Computed values

compound  symmetry  case  theory  calculated smallest direct gap [eV]  expt.
SiO2  Fd-3m  -  HSEsol  7.216  SiO2 (P42/mnm): optical gap 8.75 eV (single crystal, 290 K, optical absorption threshold)
HfSn2SiO8  Cmmm  +1.5% biaxial strain in the (001) plane  PBEsol  2.001  -
monoclinic Cd₃Be₃S₅Se  Cm  -  PBEsol  1.813  -
monoclinic Al₂SiO₅  C2/c  -  HSE06@PBE  7.432  Al2SiO5 (Pnma): band gap 9.1 eV (single crystal, XPS valence edge plus core-level electron energy loss onset)